{"compound": "Ru3NiCuAl3", "space_group": "Amm2", "system": "(001) plane strained biaxially by +1%", "method": "DFT-PBE", "calculated energy gap [eV]": 0.00}
{"compound": "boron nitride", "system": "two-dimensional (2D) nanosheet", "method": "DFT (LDA)", "calculated energy gap [eV]": 4.64}
{"compound": "sinoite (disilicon dinitride oxide)", "method": "GW (G0W0 from PBE)", "calculated energy gap [eV]": 7.06}
{"compound": "galena (lead monosulfide)", "space_group": "Fm-3m", "method": "DFT (LDA)", "calculated energy gap [eV]": 0.17, "experimental value": "band gap 0.41 eV (cubic, 298 K)"}
{"compound": "MgSnS2", "space_group": "P4mm", "method": "HSE06@PBE", "calculated energy gap [eV]": 1.32}
{"compound": "Pt3Pd", "space_group": "Cmmm", "method": "AM05", "calculated energy gap [eV]": 0.00}
{"compound": "tungsten(IV) telluride", "system": "two-dimensional (2D) nanosheet, +1.6% in-plane biaxial strain", "method": "DFT-PBE", "calculated energy gap [eV]": 0.00}
{"compound": "BP", "space_group": "P-6m2", "method": "DFT-r2SCAN", "remark": "doubtful: the k-points may have missed a band edge, or a crossing of bands", "calculated energy gap [eV]": 0.82, "experimental value": "BP (zinc blende, F-43m): band gap 2.0 eV"}
{"compound": "rutile NiF2", "space_group": "P42/mnm", "system": "-0.8% biaxial strain in the (001) plane", "method": "DFT-PBE", "calculated energy gap [eV]": 1.36, "experimental value": "unstrained NiF2 (P42/mnm): band gap 9.0 eV"}
{"compound": "LiCH3O3", "space_group": "Pna21", "system": "at 1 GPa", "method": "DFT-PBE", "calculated energy gap [eV]": 5.26}
{"compound": "Ca3NP", "space_group": "Pm-3m", "method": "HSE06@PBE", "calculated energy gap [eV]": 1.87}
{"compound": "tetragonal germanium(IV) oxide", "system": "at p = 15 GPa", "method": "DFT-PBEsol", "calculated energy gap [eV]": 2.29, "experimental value": "GeO2 (rutile, P42/mnm) at ambient pressure: band gap 4.6 eV (single crystal, spectroscopic ellipsometry)"}